PBEsol gives Au2O [Pn-3m] a longitudinal wave velocity of the polycrystalline aggregate of 3.038 km/s, a S-wave velocity of the polycrystalline material of 0.403 km/s and a Θ_D (elastic) of 53.20 K.
PET-OMat-S (machine-learned potential) gives Ag2Y [Fd-3m] (on the lattice of Li2Y) a longitudinal wave velocity of the polycrystalline aggregate of 2.896 km/s, a S-wave velocity of the polycrystalline material of 1.288 km/s and a Θ_D (elastic) of 150.4 K.
MACE-MPA-0 (machine-learned potential) predicts that alpha-MnS (remark: not the ground state) has a longitudinal wave velocity of the polycrystalline aggregate of 4.759 km/s, a S-wave velocity of the polycrystalline material of 2.767 km/s and a Θ_D (elastic) of 357.2 K. Measurements on it find a Debye temperature of 420 K (NaCl structure, from elastic constants, from measured elastic constants).
LDA predicts that Cu (remark: doubtful) has a longitudinal wave velocity of the polycrystalline aggregate of 5.424 km/s, a S-wave velocity of the polycrystalline material of 2.601 km/s and a Θ_D (elastic) of 393.2 K. As measured, it has a longitudinal speed of sound of 4.7 km/s (polycrystal, 293 K), a transverse speed of sound of 2260 m/s (mean value) and a Debye temperature of 343 K (compiled low-temperature limit).